Calculated properties

According to DFT-PBE, cubic Na3SbSe4 in I-43m ((001) plane strained biaxially by -2.4%) (remark: doubtful) has an εs of 14.0. At the PBE+D3(BJ) level, RbCuSe in F-43m (remark: doubtful: it includes the strain energy of another functional's geometry) shows a formation enthalpy of 0.05 eV per atom. According to DFT-PBEsol, 2H delafossite CuGaO2 has an average volume per atom of 10.9 Å³ per atom. As measured, CuGaO2 (R-3m) has a volume of 11.32 Å³/atom (diffraction). At the PET-OMAD-S (machine-learned potential) level, hexagonal La2O3 ((0001) plane strained biaxially by -0.8%) (remark: doubtful: it relaxed to a cell whose proportions differ from the given one's by over 8%) shows an average volume per atom of 15.7 Å³ per atom. In the lab, unstrained La2O3 (Ia-3) shows a volume of 18.62 Å³/atom (diffraction). At the SCAN level, PdAgAl4 in P4/mmm shows an average DOS within approximately ±0.2 eV of the Fermi level of 0.313 states/eV per atom. At the DFT (LDA) level, Ag3 Ni1 in P4/mmm shows an average volume per atom of 14.7 Å³ per atom. According to DFT-PBEsol, Cu5 Gd1 in P6/mmm ((0001) plane strained biaxially by +2%) has an a-axis lattice constant of 5.087 angstrom, a unit-cell parameter c of 3.952 angstrom, a density ρ of 8.905 g/cm³, an average distance from each atom to its closest neighbor of 2.541 angstrom, a shortest Gd nearest-neighbour distance of 2.937 angstrom and a first-shell Gd bond distance (max.) of 3.221 angstrom. In the lab, unstrained Cu5 Gd1 (P6/mmm) shows a = 5.01, c = 4.12 Å (diffraction). At the DFT-PBEsol level, Mn1 V1 in P-6m2 shows an average volume per atom of 12.0 Å³ per atom. When Mn1 V1 (Pm-3m) is measured, the volume is 12.19 Å³/atom (diffraction). According to DFT-PBE, Pd4 Pt1 Ru1 Si6 in I-42m (remark: doubtful: it includes the strain energy of another functional's geometry) has a formation enthalpy of -0.10 eV per atom. At the DFT-PBEsol level, Ca1 Li2 O4 Si1 in P3121 (uniaxial strain ε = +1.2% along [0001]) shows a strain energy per atom of 0.712 meV per atom and a uniaxial normal stress (compression negative) of 2.065 GPa. At the DFT-PBE level, Sr2CdAlBi4 in I-4m2 shows an average DOS within approximately ±0.2 eV of the Fermi level of 0.248 states/eV per atom. At the PBEsol+D3(BJ) level, Ag2ZnSiSe4 in P-3m1 shows an average DOS within approximately ±0.2 eV of the Fermi level of 0.414 states/eV per atom.